When TaVS₅ in I4mm (at 6 GPa) is calculated with GGA-PBEsol, the change in volume is -13.85 %.
When ZnHfP2 in R3m is calculated with GGA-PBE, the elastic Debye temperature is 197.4 K.
When HfZrTi2O8 in P-4m2 is calculated with GGA-PBEsol, the energy of formation is -3.27 eV/atom.
When CdSnP₂ in P3m1 (+0.5% uniaxial strain along [11-20]) is calculated with GGA-PBEsol, the calculated band gap is 0.00 eV. In experiments on unstrained CdSnP2 (I-42d), the band gap is 1.17 eV.
We ran SevenNet-l3i5 (machine-learned potential) on EuGeN₂ in P3m1 (remark: doubtful: it relaxed to a cell whose proportions differ from the given one's by over 8%) and found that its elastic constant C11 is 99.57 GPa, its elastic constant C12 is 47.71 GPa, its elastic constant C13 is 42.55 GPa, its elastic constant C33 is 125.8 GPa and its elastic constant C44 is -18.09 GPa.
We ran SevenNet-0 (machine-learned potential) on Pb₂ZrTiO₆ in P4mm and found that its volume is 14.4 Å³/atom.
We ran GGA-PBEsol on CdSnHg2Te4 in Pmmm and found that its density of states within about 0.2 eV of the Fermi level is 0.371 states/eV per atom.
When Fe₆GaBi in P6̄m2 (spins alternating (0001) planes) is calculated with GGA-PBE, the net moment is 0.03 μB/atom.
We ran revPBE on TiZr2Al in R-3m and found that its density of states within about 0.4 eV of the Fermi level is 0.973 states/eV per atom and its largest spin moment on one atom is 0.971 μB.
We ran HSE06@PBE on KTlF₄ in I4/mcm and found that its calculated band gap is 4.17 eV.
When Heusler VFe₂Al (-1% biaxial strain in the (110) plane) is calculated with GGA-PBE, the density is 6.828 g/cm³, the mean distance to the nearest neighbour is 2.451 Å, the shortest distance from Fe to its first shell of neighbours is 2.450 Å, the longest distance from Fe to its first shell of neighbours is 2.480 Å and the strain normal to the (110) plane is 0.626 %.
We ran revTPSS on Hg3Zn2S3Se2 in R3m (remark: doubtful: the gap is so narrow that the bands may be inverted) and found that its mean electron mass is 0.03 m_e.
We ran GLLB-SC on ordered Hf₀.₇₅Ti₀.₂₅S₂ in P2/m (+1.5% biaxial strain in the (001) plane) and found that its calculated band gap is 1.03 eV.
When TaVW₂ in P2/m is calculated with PET-OMat-S (machine-learned potential), the shear modulus (Hill average) is 67.08 GPa, the Young's modulus (Hill average) is 183.7 GPa, the Poisson's ratio (Hill average) is 0.369, the longitudinal speed of sound in a polycrystal is 4.558 km/s, the transverse speed of sound in a polycrystal is 2.075 km/s and the elastic Debye temperature is 276.5 K.
When Co3O4 in Fd-3m (+0.8% biaxial strain in the (111) plane) is calculated with GGA-PBEsol, the volume is 9.1 Å³/atom. When unstrained Co3O4 (Fd-3m) is measured, the volume is 9.37 Å³/atom (diffraction).
We ran GGA-PBEsol on Ga₃Al₂Sb₃Bi₂ in R3m (-2% biaxial strain in the (0001) plane) and found that its lattice constant a is 4.305 Å, its lattice constant c is 54.37 Å, its density is 5.974 g/cm³, its mean distance to the nearest neighbour is 2.655 Å, its shortest distance from Ga to its first shell of neighbours is 2.638 Å and its longest distance from Ga to its first shell of neighbours is 2.725 Å.